Benchmark for Tl3CoCl5 (I4/mcm)

Lattice constant c. Calculations give 14.49 Å with r²SCAN. Measurements give 14.5 Å (Cs3CoCl5 type, powder, X-ray diffraction).

Volume. Calculations give 28.41 Å³/atom with r²SCAN+U, 27.23 Å³/atom with r²SCAN+U+rVV10 and 30.04 Å³/atom with PBE. Experiment gives 28.62 Å³/atom (diffraction).

Lattice constant a. Calculations give 8.379 Å with r²SCAN. In the lab it is 8.431 Å (diffraction).